formula & space group & system & functional & remark & theoretical E$_{g}$ [eV] & expt. \\
\hline
AlInGa2O6 & R3 & on the lattice of ScInGa2O6 & SCAN & - & 2.61 & - \\
rhombohedral magnesium cadmium tin oxide MgCdSn$_{2}$O$_{6}$ & R3 & - & HSE06@PBE & - & 3.11 & - \\
monoclinic palladium(II) bromide & C2/c & shear strain of +3.6% between the [001] and [010] directions & GW (G0W0@LDA) & - & 1.51 & - \\
monoclinic platinum palladium silicide Pt$_{3}$PdSi$_{4}$ & Pm & (100) plane strained biaxially by +2.4%, remaining dimensions unchanged & r²SCAN+rVV10 & - & 0.00 & - \\
C$_2$GaV & P6$_3$mc, No. 186 & - & PBE0 & - & 1.65 & - \\
rhombohedral Ru$_{4}$GeSi$_{3}$ & R3 & - & DFT-PBE & - & 0.19 & - \\
monoclinic indium gallium nitride In$_{3}$GaN$_{4}$ & Pm & - & DFT-r2SCAN & - & 0.22 & - \\
layered perovskite Sr2MoO4 & I4/mmm & +2.4% uniaxial strain along [110] & WC & - & 0.00 & unstrained Sr2MoO4 (I4/mmm): band gap 0 eV (a metal, no gap) \\
rhombohedral Cs$_{2}$ZrBr$_{3}$I$_{3}$ & R3m & ε$_{biax}$ = +1% in the (0001) plane & HSE06@PBE & - & 3.30 & - \\
rhombohedral scandium bismuth iron oxide ScBi$_{2}$FeO$_{6}$ & R3 & shear strain of +6.75% between the [11$\bar{2}$0] and [0001] directions & PBEsol0 & not the ground state & 4.20 & - \\
hexagonal Cr$_{6}$BSnSi & P$\bar{6}$ & - & revPBE & - & 0.00 & - \\
trigonal indium aluminum nitride InAlN$_{2}$ & P3m1 & (11$\bar{2}$0) plane strained biaxially by +2%, remaining dimensions unchanged & GLLB-SC & - & 1.74 & Al0.5In0.5N (alloy, wurtzite, P63mc): optical gap 2.56 eV (film, sputtered on sapphire, degenerate n-type 10^20-10^21 cm-3, Burstein-Moss shifted) \\